Nb3Ni2 (space group I4/mmm, no. 139); MACE-MPA-0 (machine-learned potential) (remark: without LO-TO splitting); highest zone-center phonon frequency: 212 cm⁻¹
In4AlSb5 (space group R3m, no. 160); DFT (PBEsol) (remark: without LO-TO splitting); highest zone-center phonon frequency: 303 cm⁻¹
CSi2 (space group C2/m, no. 12); DFT (PBEsol) (remark: without LO-TO splitting); highest zone-center phonon frequency: 961 cm⁻¹
Ag2SnSTe2 (space group P3m1, no. 156); rev-vdW-DF2 (remark: without LO-TO splitting); highest zone-center phonon frequency: 180 cm⁻¹
Pb2BiI (space group R-3m); PET-OMAD-S (machine-learned potential) (remark: without LO-TO splitting); highest zone-center phonon frequency: 83 cm⁻¹
RuIrAu2 (space group I-4m2, no. 119); DFT (r2SCAN) (remark: without LO-TO splitting); highest zone-center phonon frequency: 189 cm⁻¹
Au5Ag (space group P-62m, no. 189), shear strain of +0.75% between the [0001] and [11-20] directions; EAM (force field) (remark: without LO-TO splitting); highest zone-center phonon frequency: 139 cm⁻¹
Zn3CdS4 (space group P-43m, no. 215); r2SCAN+D3(BJ)-ATM (remark: without LO-TO splitting); highest zone-center phonon frequency: 328 cm⁻¹
silyl bromide (SiH3Br) (space group Pmn2_1, no. 31); HSE06+D3 (remark: without LO-TO splitting); highest zone-center phonon frequency: 2275 cm⁻¹
Pd2PtAu (space group P4/mmm, no. 123); N12 (remark: without LO-TO splitting); highest zone-center phonon frequency: 195 cm⁻¹
lead monoxide (PbO) (space group P6_3/mmc, no. 194), with the lattice vectors of BaO; DFT (r2SCAN) (remark: without LO-TO splitting); highest zone-center phonon frequency: 317 cm⁻¹
Mg2Cd3O5 (space group I4/mmm, no. 139); DFT (r2SCAN) (remark: without LO-TO splitting); highest zone-center phonon frequency: 609 cm⁻¹
Nb2GaC (space group R3m); DFT (r2SCAN) (remark: without LO-TO splitting); highest zone-center phonon frequency: 628 cm⁻¹
MgZn4S3Se2 (space group R3m, no. 160), +2.4% strain applied along the [1-100] axis; DFT (PBEsol) (remark: without LO-TO splitting); highest zone-center phonon frequency: 375 cm⁻¹
Ti2N (space group Pnnm), on the lattice of Hf2N; hybrid DFT (HSE06) (remark: without LO-TO splitting); highest zone-center phonon frequency: 385 cm⁻¹
alpha-Sr2VO4 (space group I4/mmm, no. 139); DFT (PBEsol) (remark: without LO-TO splitting); highest zone-center phonon frequency: 577 cm⁻¹ [experimental value: highest zone-centre phonon = 605 cm⁻¹ (polycrystal, 280 K, Lorentz fit to infrared reflectivity)]
Zn2Mg3Te5 (space group I-4m2, no. 119); PET-OMAD-S+D3(BJ) (machine-learned potential) (remark: without LO-TO splitting); highest zone-center phonon frequency: 308 cm⁻¹
Cs2PtCl2Br2 (space group Pmm2, no. 25), ε_biax = -3% in the (001) plane, all other strains zero; HISS (remark: without LO-TO splitting); highest zone-center phonon frequency: 318 cm⁻¹
SrAuZn2Ga (space group I4mm, no. 107); MACE-MPA-0 (machine-learned potential) (remark: without LO-TO splitting); highest zone-center phonon frequency: 152 cm⁻¹
TaTiSiC3 (space group P3m1); hybrid DFT (HSE06) (remark: without LO-TO splitting); highest zone-center phonon frequency: 742 cm⁻¹
YAgTiS4 (space group Imma); DFT (PBEsol) (remark: without LO-TO splitting); highest zone-center phonon frequency: 355 cm⁻¹
In4N3As (space group Pmm2, no. 25); DFT (PBEsol) (remark: without LO-TO splitting); highest zone-center phonon frequency: 522 cm⁻¹
NiAs-type IrSb, +3.6% strain applied along the [1-100] axis; vdW-DF3-opt2 (remark: without LO-TO splitting); highest zone-center phonon frequency: 175 cm⁻¹
β-gallium(II) sulfide (space group P6_3/mmc, no. 194), +2.25% strain applied along the [0001] axis; rev-vdW-DF2 (remark: without LO-TO splitting); highest zone-center phonon frequency: 354 cm⁻¹ [experimental value: unstrained GaS (β, P63/mmc): highest zone-centre phonon = 360.6 cm⁻¹ (single crystal, 298 K, A1g, highest Raman-active mode, Raman scattering)]
Mg5Y (space group Cmmm); HSE12s (remark: without LO-TO splitting); highest zone-center phonon frequency: 237 cm⁻¹
Ge2SSeTe2 (space group Imm2); MACE-MPA-0 (machine-learned potential) (remark: doubtful: it relaxed to a cell whose proportions differ from the given one's by over 8%; without LO-TO splitting); highest zone-center phonon frequency: 224 cm⁻¹
Mn2FeNi (space group Pmm2), at 2 GPa; MACE-MPA-0 (machine-learned potential) (remark: without LO-TO splitting); highest zone-center phonon frequency: 254 cm⁻¹
Sn3S2Se4 (space group Cm, no. 8), under biaxial strain of +1% in the (001) plane; rVV10 (remark: without LO-TO splitting); highest zone-center phonon frequency: 272 cm⁻¹
RuCoGa2 (space group P4/mmm); PET-OMat-S (machine-learned potential) (remark: without LO-TO splitting); highest zone-center phonon frequency: 270 cm⁻¹
Bi4As2Se3O (space group Cm, no. 8); DFT (r2SCAN) (remark: without LO-TO splitting); highest zone-center phonon frequency: 517 cm⁻¹
RbCaSbI6 (space group P312); DFT-LDA (remark: doubtful: it relaxed to a cell whose proportions differ from the given one's by over 8%; without LO-TO splitting); highest zone-center phonon frequency: 199 cm⁻¹
RbK2NaBr4 (space group P2/m, no. 10); hybrid DFT (HSE06) (remark: without LO-TO splitting); highest zone-center phonon frequency: 141 cm⁻¹